{"compound": "TiRuNiAl", "space_group": "F-43m", "method": "r2SCAN", "average volume per atom [Å³/atom]": 13.2}
{"compound": "V4InGeN2", "space_group": "P-6m2", "method": "PBEsol", "average volume per atom [Å³/atom]": 12.1}
{"compound": "MnNiPtAl", "space_group": "F-43m", "method": "PBEsol", "average volume per atom [Å³/atom]": 13.1}
{"compound": "Cs2MgI2Cl2", "space_group": "I4/mmm", "system": "-0.75% strain applied along the [100] axis", "method": "HSE06", "average volume per atom [Å³/atom]": 37.9}
{"compound": "In2Ga2STe2Se", "space_group": "Pm", "method": "rVV10", "average volume per atom [Å³/atom]": 30.5}
{"compound": "TiRu2CN2", "space_group": "Cm", "method": "r2SCAN", "average volume per atom [Å³/atom]": 10.3}
{"compound": "Ta3Te4", "space_group": "P63/m", "method": "PET-MAD-S 1.6 (machine-learned potential)", "average volume per atom [Å³/atom]": 25.9}
{"compound": "BaMgAsBr", "space_group": "P4/nmm", "method": "vdW-DF3-opt1", "average volume per atom [Å³/atom]": 28.5}
{"compound": "TiHfGaAl", "space_group": "Pmmm", "method": "HISS", "average volume per atom [Å³/atom]": 17.1}
{"compound": "MgCd3SeTe3", "space_group": "Pmm2", "system": "-1% strain applied along the [010] axis", "method": "optPBE-vdW", "average volume per atom [Å³/atom]": 34.1}
{"compound": "Cu4ZrS4", "space_group": "I-42m", "system": "(110) biaxial strain, ε = +1.6%", "method": "r2SCAN", "average volume per atom [Å³/atom]": 18.7}
{"compound": "KSmSe2", "space_group": "R-3m", "system": "under 1.5 GPa pressure", "method": "PBEsol", "average volume per atom [Å³/atom]": 28.4}
{"compound": "InAlN2", "space_group": "P3m1", "method": "PET-OMAD-S (machine-learned potential)", "average volume per atom [Å³/atom]": 12.9}
{"compound": "Y2CoZnC", "space_group": "P4/mmm", "method": "optB88-vdW", "average volume per atom [Å³/atom]": 17.9}
{"compound": "Ba2NiGe", "space_group": "Cm", "method": "HSEsol", "average volume per atom [Å³/atom]": 35.3}
{"compound": "InGa7Se6S2", "space_group": "P3m1", "system": "+2% strain applied along the [11-20] axis", "method": "rVV10", "average volume per atom [Å³/atom]": 25.6}
{"compound": "HfGa7", "space_group": "Fm-3m", "method": "LDA", "average volume per atom [Å³/atom]": 16.6}
{"compound": "Li2O", "space_group": "P42/mnm", "system": "-0.75% strain applied along the [100] axis", "method": "vdW-DF-C09", "average volume per atom [Å³/atom]": 9.8, "observed": "unstrained Li2O (Fm-3m): volume 8.26 Å³/atom (diffraction)"}
{"compound": "HfTiTaN3", "space_group": "I4mm", "method": "r2SCAN", "average volume per atom [Å³/atom]": 10.7}
{"compound": "Sb2Se2BrCl", "space_group": "Pm", "method": "LDA", "average volume per atom [Å³/atom]": 27.2}
{"compound": "PNO", "space_group": "Cc", "system": "(001) biaxial strain, ε = +3%", "method": "r2SCAN", "average volume per atom [Å³/atom]": 13.0}
{"compound": "TiCrMo", "space_group": "Imma", "method": "OFR2", "average volume per atom [Å³/atom]": 14.8}
{"compound": "NaTaF6", "space_group": "P42/mcm", "method": "PBEsol", "average volume per atom [Å³/atom]": 14.1}
{"compound": "Sc2PdAu", "space_group": "Fm-3m", "method": "r2SCAN", "average volume per atom [Å³/atom]": 18.6}
{"compound": "BiScO3", "space_group": "R3c", "method": "PET-MAD-S 1.6 (machine-learned potential)", "average volume per atom [Å³/atom]": 13.7, "observed": "BiScO3 (C2): volume 13.73 Å³/atom (diffraction)"}
{"compound": "Mo3Ru2Cu3", "space_group": "Amm2", "method": "PBEsol", "average volume per atom [Å³/atom]": 13.6}
{"compound": "NaAgCaPbCl6", "space_group": "R3", "method": "vdW-DF3-opt1", "average volume per atom [Å³/atom]": 26.3}
{"compound": "AcZn2PN4", "space_group": "I-42m", "system": "+1.5% biaxial strain in the (100) plane", "method": "r2SCAN", "average volume per atom [Å³/atom]": 12.7}
{"compound": "CsHO", "space_group": "Cmc21", "system": "(001) biaxial strain, ε = +1.5%", "method": "r2SCAN+D3(BJ)", "average volume per atom [Å³/atom]": 18.4}
{"compound": "BaMoBiO6", "space_group": "P312", "method": "r2SCAN", "average volume per atom [Å³/atom]": 16.6}
{"compound": "La2Pb2S3OCl2", "space_group": "Pm", "method": "HSE06", "average volume per atom [Å³/atom]": 31.0}
{"compound": "RbMgCl3", "space_group": "Pm-3m", "system": "-1% biaxial strain in the (110) plane", "method": "r2SCAN", "average volume per atom [Å³/atom]": 24.7, "observed": "unstrained RbMgCl3 (P63/mmc): volume 25.54 Å³/atom (diffraction)"}